Compound & Space group & Case & Method & Remark & Heat of formation [eV atom⁻¹] & lab value \\
\hline
trigonal TiMoN$_{2}$ & P-3m1, no. 164 & - & LDA & - & -1.65 & - \\
B5AlN6 & P3m1 & - & PBEsol & - & -1.13 & - \\
orthorhombic FeCoPtNi & Pmmm, no. 47 & - & PET-OMat-S (machine-learned potential) & - & -0.15 & - \\
cubic PbCaZrRuO$_{6}$ & F-43m, no. 216 & - & PBEsol & - & -2.18 & - \\
Sn5Ge2Si5 & P3m1 & - & PBEsol & doubtful: it includes the strain energy of another functional's geometry & 0.17 & - \\
NbTiO4 & Cmmm & - & r2SCAN & - & -3.04 & - \\
In4GaAlSb6 & Cm & - & PET-MAD-S 1.6 (machine-learned potential) & - & -0.23 & - \\
monoclinic HfO2 & P21/c & - & LDA & - & -4.03 & formation enthalpy = -1145 kJ/mol, or -3.956 eV/atom (monoclinic) \\
tetragonal Ag$_{3}$Ni$_{3}$Sn$_{2}$ & P4mm, no. 99 & - & revPBE & doubtful: it includes the strain energy of another functional's geometry & 0.10 & - \\
orthorhombic ordered Ta$_{0.5}$Nb$_{0.5}$As & Pmm2, no. 25 & - & optB88-vdW & - & -0.54 & - \\
orthorhombic Cu$_{2}$NiSn & Amm2, no. 38 & - & PBE & doubtful: it includes the strain energy of another functional's geometry & -0.04 & Cu2NiSn (alloy, Fm-3m): formation enthalpy = -56.39 kJ/mol (298 K, tin solution drop calorimetry) \\
PtFe & R-3m & - & PBEsol & - & -0.10 & PtFe (P4/mmm): formation enthalpy = -45.9 kJ/mol (give or take 0.02) \\
orthorhombic GeS & Pnma, no. 62 & - & r2SCAN+rVV10 & - & -0.33 & formation enthalpy = -69 kJ/mol (orthorhombic) \\
MgCu2-type CaAl$_{2}$ & - & - & r2SCAN & - & -0.36 & formation enthalpy = -100 kJ/mol \\
monoclinic Sn$_{2}$Ge$_{5}$Te$_{7}$ & C2/m, no. 12 & - & PBEsol & - & -0.14 & - \\
orthorhombic TaNbCo$_{6}$Al$_{4}$ & Pmm2, no. 25 & - & PET-OMat-S (machine-learned potential) & - & -0.42 & - \\
HfNb2TiO8 & Pm & - & TPSS & doubtful: it includes the strain energy of another functional's geometry & -2.91 & - \\
monoclinic PdTaNbSe$_{6}$ & Cm, no. 8 & - & rVV10 & - & -0.64 & - \\
SnZrNb2O8 & Pmm2 & - & PBEsol & - & -2.54 & - \\
trigonal CaMg$_{2}$Bi$_{2}$ & P-3m1, no. 164 & - & PBEsol & - & -0.57 & - \\
monoclinic HfTiSn$_{2}$S$_{8}$ & C2/m, no. 12 & - & PBE & - & -0.83 & - \\
tetragonal Pb$_{2}$TiNbO$_{6}$ & P4/mmm, no. 123 & - & PBEsol & - & -2.24 & - \\
AlAuGaP₃ & P3m1, #156 & - & r2SCAN+D3(BJ) & doubtful: it includes the strain energy of another functional's geometry & -0.26 & - \\
trigonal V$_{2}$SSe$_{2}$ & P-3m1, no. 164 & - & LDA & doubtful: it includes the strain energy of another functional's geometry & -0.38 & - \\
CdHg4ZnSe6 & Cm & - & rVV10 & doubtful: it includes the strain energy of another functional's geometry & -0.24 & - \\
monoclinic Mg$_{2}$MnB$_{6}$ & C2/m, no. 12 & - & PBE & - & -0.15 & - \\
orthorhombic NaMgPO$_{3}$ & Cmcm, no. 63 & - & MACE-MPA-0 (machine-learned potential) & - & -1.85 & - \\
trigonal Ge$_{7}$C & P3m1, no. 156 & - & LDA & doubtful: it includes the strain energy of another functional's geometry & 0.36 & - \\
monoclinic ordered Sn$_{0.625}$Si$_{0.375}$ & Cm, no. 8 & - & r2SCAN & - & 0.16 & - \\
tetragonal Cu$_{2}$InGaSe$_{4}$ & I-4, no. 82 & - & SevenNet-l3i5 (machine-learned potential) & - & -0.46 & - \\
rhombohedral BiAlO$_{3}$ & R3c, no. 161 & input structure in space group R3c & PBEsol & - & -2.21 & - \\
rhombohedral Zr$_{3}$C & R-3c, no. 167 & - & LDA & doubtful: it includes the strain energy of another functional's geometry & -0.41 & - \\